According to transition-state theory on optB88-vdW//r²SCAN+rVV10, the reaction [S]* + Hf(NMe2)4 → NMe2* + [S]Hf(NMe2)3* (Hf(NMe2)4 = tetrakis(dimethylamido)hafnium) at a full inhibitor layer of benzenethiol (bound by PhSH → C6H5* + S* + ½ H2; 2.0 per nm²) on bare W(110) (1.48 nm² cell, gas at 10 Pa) (remark: not checked against measurements; an unconfirmed saddle; with estimated vibrations) has a log10 of the forward rate constant from the adsorbed state (s⁻¹) at 250 °C of -8.1.

According to r2SCAN, Mn at the bcc Mo Σ9 (114)[1-10] symmetric tilt GB (most open Mo substitutional site, solute coverage 1/0.84 nm⁻²) (remark: this method missed its lab check) has a solute segregation energy, referenced to a substitutional site in bulk Mo (negative values favour segregation) of -0.45 eV.

At the r²SCAN+rVV10 level, the removal of one surface atom as ZnCl2(g) on wurtzite ZnO(0001) hydroxylated with 5.6 bridging OH per nm², after substitution of 3.7 OH per nm² by Cl (cell area 1.08 nm²) (remark: not checked against measurements; an upper bound; the polar slab has an unscreened field) shows a ΔE_removal at the most favorable site found, with any ligands drawn from the surface of 4.12 eV.

At the HSE06 on r²SCAN geometries level, an O atom (bonded to 2 In and 2 Zn; to 3 In and 1 Zn without the defect; 3.35 Å from the defect) at an O vacancy holding one H (charge +1; as H on metal; the missing O was bonded to 3 In and 1 Zn; nearest metals Zn at 1.6 Å, In at 2.1 Å, In at 2.6 Å, Zn at 3.0 Å and In at 3.0 Å) in amorphous multicomponent oxide with In, Ga and Zn cations in a mole ratio of 5:1:3 (remark: such values missed their lab check; a learned potential made the glass) shows a ¹⁷O NMR quadrupolar coupling parameter C_Q of 5.00 MHz.

At the rev-vdW-DF2//r²SCAN+rVV10 level, 1,3-dimethylimidazol-2-ylidene adsorbed on 4H-SiC(0001), with one OH on each top Si atom (coverage 1.02 per nm², reacted: C5H9N2 (with H from the surface, unbound)) (remark: not checked against measurements; an idealized termination; other products may be lower) shows an energy change on reactive adsorption of the gas-phase molecule (negative if exothermic) of -0.95 eV.

At the HSE06 level, tetragonal (P42/nmc) HfO2:Ni with Ni at a cation-site fraction of 6.25% and compensating V_O at an O-site fraction of 3.12% (fully relaxed, single Hf30Ni2O62 SQS) (remark: not checked against measurements; the tetragonal cell is distorted, and is tetragonal only on average) shows a shortest pseudocubic lattice parameter of 5.068 Å, an intermediate pseudocubic lattice parameter of 5.072 Å and a largest of the three pseudocubic cell lengths of 5.150 Å.

According to PBEsol, the band of the Si-H stretch of SiH bonded to Ge and two Si (one mode per cell) at the reacting site after the step GeH4(g) → GeH3* + H* (at the two atoms of one dimer (bare Si and bare Ge)) on (001) face of silicon (2×1 structure, rest of the surface covered with H) (simulation cell of 2.4 nm²) (remark: not checked against measurements; the product may have lower forms) has an infrared intensity I⊥ (per cell, field perpendicular to the surface plane) of 20 km/mol.

According to HISS, N-decorated O vacancy near the interface of amorphous Al2O3 on amorphous In3GaZn2O8 (a-In3GaZn2O8 side of interface 1, d = 2.6 Å) (remark: one site in one model; the defect moves or rebonds away from this site; a lower structure may be missing; includes a wider rearrangement of the stack; not checked against measurements) has a dissociation energy for release of a free N atom, defect charge q = +2 in both initial and final states of 2.15 eV, a binding energy with respect to atomic N (positive = exothermic binding) at EF = EV of amorphous In3GaZn2O8 of 3.81 eV and an energy gain on capture of a free N atom (positive if bound), Fermi level at the centre of the a-In3GaZn2O8 gap of 2.22 eV.

At the r2SCAN level, an O atom (bonded to 3 In; 2.87 Å from the defect) at an O vacancy (charge 0; the missing O was bonded to 3 In; nearest metals In at 1.5 Å, In at 2.0 Å, In at 2.3 Å, In at 3.4 Å and In at 3.6 Å) in amorphous In2O3 (remark: not checked against measurements; a learned potential made the glass; it may ionize in a larger cell; with the core hole its sign may differ) shows an initial-state contribution to the O 1s binding energy shift from the average over O atoms in the defect-free film of -0.11 eV and an initial-state contribution to the O 1s binding energy shift, referenced to the same atom with no defect present of 0.00 eV.

At the RPBE on rescaled PBEsol geometries level, a free-standing 1.27 nm thick (100) film of CoAl (Pm-3m) (9 atomic layers, both faces Al-terminated) (remark: this method missed its lab check on elements' work functions) shows a workfunction ϕ of 3.54 eV.

At the rev-vdW-DF2//r²SCAN+rVV10 level, the reaction 1/2 H2(g) → H(surface) on Ru(0001) + 11.9 H/nm² (adsorbed on the bare surface) (cell area 0.76 nm²) (remark: r2SCAN+rVV10 missed its lab check) shows a mean energy change of the reaction on going from zero to this coverage of -0.57 eV and a mean energy change of the reaction on going from 7.9 nm⁻² to this coverage of -0.54 eV.

According to HSE06, a-Ga-Zn-O (Ga:Zn = 1:2) containing an H_i defect (N = 156 atoms, sample 6, EF − E_CBM = 0, with respect to ½H2) (remark: a learned potential made the glass; not checked against measurements; includes a lasting rearrangement of the glass) has a defect formation energy at the lowest-energy site (q = -1, OH beside two trapped electrons) of 0.02 eV.

According to PBEsol ΔSCF on r²SCAN+rVV10 geometries, a Ga atom (bonded to 3 C, and to Si and Ti of the surface) of intact adsorbed GaEt3 on bare C54-TiSi2(001) (coverage 0.64 per nm²) (remark: not checked against measurements; the thin slab distorts; the surface is metastable, as it has a lower form; at best metastable, as a reacted form is lower) has a core-level Ga 2p3/2 binding-energy shift (relative to Ga bonded to 3 C in gaseous GaEt3, after adding the adsorbate-free surface's work function) of -2.75 eV.

At the transition-state theory on optB88-vdW//r²SCAN+rVV10 (no better than guessing on published processes) level, the initial uptake of SiH2I2 after the inhibitor aniline (100 Pa; a layer with a one-molecule gap in each cell wherever it stays) on bare Cu(111) versus methylated amorphous SiO2 (a model of SiOCH), with 2.8 Si-CH3 and 1.4 OH per nm² (precursor at 10 Pa) (remark: r2SCAN+rVV10 missed its lab check on sticking probabilities; first steps on ideal surfaces, not a film's selectivity; one patch of a glass that a learned potential made; the slab may have a lower form; this approach missed its lab check on selectivity; uptake on SiOCH is rough) shows a log10 of the Cu(111)/SiOCH uptake rate ratio at 250 °C of 8.3, a log10 of the Cu(111)/SiOCH uptake rate ratio at 400 °C of 7.7 and a log10 of the Cu(111)/SiOCH uptake rate ratio at 550 °C of 7.3.

According to HSE06 (partly with r²SCAN force constants) + T-matrix and Boltzmann transport, manganese replacing aluminum (MnAl) in w-aluminum nitride (defect charge +2, spin moment 2 μB, concentration 1·10²⁰ cm⁻³, neglecting scattering by free electrons and holes) (remark: the same calculation in r2SCAN missed its lab check on dopants that give free carriers; the defect's scattering is probably a little low; leaves out scattering by the defect's spin or reorientation) has a mean phonon scattering rate at 2 THz due solely to defect-induced IFC changes of 0.12 ns⁻¹, a mean phonon scattering rate at 3 THz due solely to defect-induced IFC changes of 0.62 ns⁻¹, a mean phonon scattering rate at 4 THz due solely to defect-induced IFC changes of 1.9 ns⁻¹, a mean phonon scattering rate at 6 THz due solely to defect-induced IFC changes of 11 ns⁻¹, a mean phonon scattering rate at 8 THz due solely to defect-induced IFC changes of 56 ns⁻¹ and a mean phonon scattering rate at 12 THz due solely to defect-induced IFC changes of 88 ns⁻¹.

According to r²SCAN+rVV10//rev-vdW-DF2, atomic H adsorbate on the NbSi2(10-12) surface with Si termination (remark: the same calculation in rev-vdW-DF2 missed its lab check) has a ΔE_form, H2(g) reference of -0.54 eV.

According to r²SCAN+rVV10, the etch step *HfF2 + HF(g) → *HfF2-F + H (on 1 O) (HF splitting its H-F bond; once the site has reacted with 2 HF) on HfO2(001) (monoclinic phase, bare surface) (cell area 1.06 nm²) (remark: the surface is metastable, as it has a lower form) has a ZPE correction to E_ads before reaction of 0.06 eV.

At the CCSD(T)//ωB97X-D3(BJ) level, the gas-phase dissociative ionization e⁻ + SiF(NH3) → SiF⁺ + NH3 + 2 e⁻ (remark: not checked against measurements) shows an Eth (thermochemical, 0 K) of 8.08 eV.

According to r2SCAN, V_O in low-density a-InGaZnO4 (5.53 g/cm³) (168-atom model no. 2) (remark: a learned potential made the glass; not checked against measurements) has an Em (long-range, from the deepest site), q = +2 of 1.66 eV.

According to PBEsol, C49 hafnium disilicide has a unit cell dimension a of 3.650 Å, a lattice constant b of 14.3532 Å and a c-axis lattice parameter of 3.6353 Å. In experiments on HfSi2 (Cmcm), a = 3.672, b = 14.57, c = 3.641 Å (diffraction, on the paper's own axes).

According to RPBE, one Ir adatom on pseudomorphic 2 ML Ir/Rh(111) (remark: the same calculation in r2SCAN+rVV10 missed its lab check on metal adatoms; functionals disagree on its spin; the added element's arrangement is assumed) has an Eb of the adatom relative to the free atom (negative = bound) of -4.786 eV.

At the r²SCAN+rVV10 level, P21/c ZrO2 co-doped with 3.12% Al and 3.12% Ga on the cation sublattice, charge-compensated by vacancies on 1.56% of O sites (fully relaxed, single Zr30AlGaO63 SQS) (remark: not checked against measurements) shows an E − E_Pca2_1 of -30.7 meV per formula unit.

At the r²SCAN-D4//ωB97X-D3(BJ) level, the gas-phase silylation Ru(MeCp)2 + SiH4 → Ru(MeCp)(SiH3) + MeCpH (MeCpH: 1-methylcyclopentadiene) (remark: not checked against measurements) shows an enthalpy of the singlet transition state for step 2 of 2 relative to the separated reactants at 298 K of 133.9 kJ/mol.

At the rev-vdW-DF2 level, CH2CHC surface species on an Al3Ti(110) slab with aluminum termination shows a d_min(C–Al), adsorbate C to surface Al of 1.97 Å, a d_min(C–Ti), adsorbate C to surface Ti of 2.20 Å, a longest C-C bond length in the adsorbate of 1.47 Å and a C–H bond distance in the adsorbate of 1.10 Å.